DFT results

Crystal  Space group  Functional  Remark  Result  measured
CdPbSe<sub>2</sub>  P3m1, trigonal  GGA-PBEsol  -  D<sub>calc</sub> 6.053 g/cm³; mean nearest-neighbour distance 2.703 Å; cell length a 4.322 Å; c 8.099 Å; mean Pb-site bond distance (CN = 4) 2.942 Å  -
NiAg  Cmmm  GGA-PBEsol  -  D<sub>calc</sub> 10.11 g/cm³; mean nearest-neighbour distance 2.600 Å; cell length a 2.806 Å; unit-cell edge length b 4.453 Å; c 4.378 Å; mean Ni-site bond distance (CN = 10) 2.654 Å  -
ScCo<sub>3</sub>B<sub>2</sub>  P6/mmm, hexagonal  GGA-PBEsol  -  D<sub>calc</sub> 6.789 g/cm³; mean nearest-neighbour distance 2.154 Å; cell length a 4.840 Å; c 2.935 Å; mean Sc-site bond distance (CN = 20) 2.830 Å  a = 4.864, c = 2.997 Å (diffraction)
AgCuSnBi  P3m1, trigonal  GGA-PBE  -  D<sub>calc</sub> 8.975 g/cm³; mean nearest-neighbour distance 2.741 Å; cell length a 4.402 Å; c 5.503 Å; mean Ag-site bond distance (CN = 8) 2.926 Å  -
L11 CuPt  R-3m, rhombohedral  GGA-PBEsol  -  D<sub>calc</sub> 16.08 g/cm³; mean nearest-neighbour distance 2.627 Å; cell length a 2.701 Å; c 12.68 Å; mean Cu-site bond distance (CN = 12) 2.664 Å  a = 2.7, c = 12.9 Å (L1_1 (rhombohedral, ordered)); CuPt (hongshiite, R-3m): density 15.63 g/cm³
GeSc<sub>2</sub>Se<sub>2</sub>Te<sub>2</sub>  I-4m2, tetragonal  r²SCAN  -  D<sub>calc</sub> 5.208 g/cm³; mean nearest-neighbour distance 2.779 Å; cell length a 5.783 Å; c 10.98 Å; mean Sc-site bond distance (CN = 6) 2.854 Å  -
Mn<sub>4</sub>GaAlC<sub>2</sub>  P-6m2, hexagonal  GGA-PBEsol  -  D<sub>calc</sub> 6.650 g/cm³; mean nearest-neighbour distance 2.103 Å; cell length a 2.839 Å; c 12.18 Å; mean Mn-site bond distance (CN = 3) 1.939 Å  -
Sn<sub>3</sub>CdO<sub>4</sub>  C2/m, monoclinic  rev-vdW-DF2  -  D<sub>calc</sub> 6.403 g/cm³; mean nearest-neighbour distance 2.167 Å; cell length a 23.43 Å; unit-cell edge length b 4.437 Å; c 5.319 Å; cell angle beta (conventional cell) 92.40 °  -
anatase TiO<sub>2</sub>  I4<sub>1</sub>/amd, tetragonal  GGA-PBEsol  -  D<sub>calc</sub> 3.884 g/cm³; mean nearest-neighbour distance 1.932 Å; cell length a 3.779 Å; c 9.563 Å; mean Ti-site bond distance (CN = 6) 1.950 Å  density 3.9 g/cm³ (anatase), a = 3.78, c = 9.52 Å (anatase)
FeRu  Fd-3m  GGA-PBEsol  not the ground state  D<sub>calc</sub> 10.69 g/cm³; mean nearest-neighbour distance 2.583 Å; cell length a 7.306 Å  -
WZrS<sub>3</sub>Se  P3m1, trigonal  PBE+D3(BJ)  -  D<sub>calc</sub> 6.266 g/cm³; mean nearest-neighbour distance 2.518 Å; cell length a 3.348 Å; c 24.58 Å; mean Zr-site bond distance (CN = 6) 2.584 Å  -
T-La<sub>2</sub>CuO<sub>4</sub>  I4/mmm, tetragonal  DFT-LDA  -  D<sub>calc</sub> 7.046 g/cm³; mean nearest-neighbour distance 2.176 Å; cell length a 3.924 Å; c 12.41 Å; mean La-site bond distance (CN = 4) 2.337 Å  a = 3.77, c = 13.25 Å (K2NiF4 type); La2CuO4 (Cmce): density 7.03 g/cm³ (single crystal, annealed in N2)
V<sub>6</sub>AlSiC<sub>4</sub>  P-6m2, hexagonal  GGA-PBEsol  -  D<sub>calc</sub> 5.404 g/cm³; mean nearest-neighbour distance 2.110 Å; cell length a 2.890 Å; c 17.37 Å; V-site bond distance averaged over the first neighbor shell 2.028 Å  -
HfZrNO  R3m, rhombohedral  GGA-PBEsol  -  D<sub>calc</sub> 10.71 g/cm³; mean nearest-neighbour distance 2.216 Å; cell length a 3.192 Å; c 15.80 Å; mean Zr-site bond distance (CN = 6) 2.317 Å  -
YGaN2  Pmc21  GGA-PBEsol  -  D<sub>calc</sub> 5.455 g/cm³; mean nearest-neighbour distance 2.018 Å; cell length a 3.500 Å; unit-cell edge length b 6.282 Å; c 5.167 Å; mean Y-site bond distance (CN = 4) 2.251 Å  -
bcc Nb  -  GGA-PBEsol  -  D<sub>calc</sub> 8.850 g/cm³; mean nearest-neighbour distance 2.829 Å; cell length a 3.267 Å; d<sub>min</sub>(Nb–any atom) 2.829 Å  density 8.58 g/cm³ (bcc, 293 K, X-ray diffraction), a = 3.3 Å (body-centred cubic, 300 K, X-ray diffraction)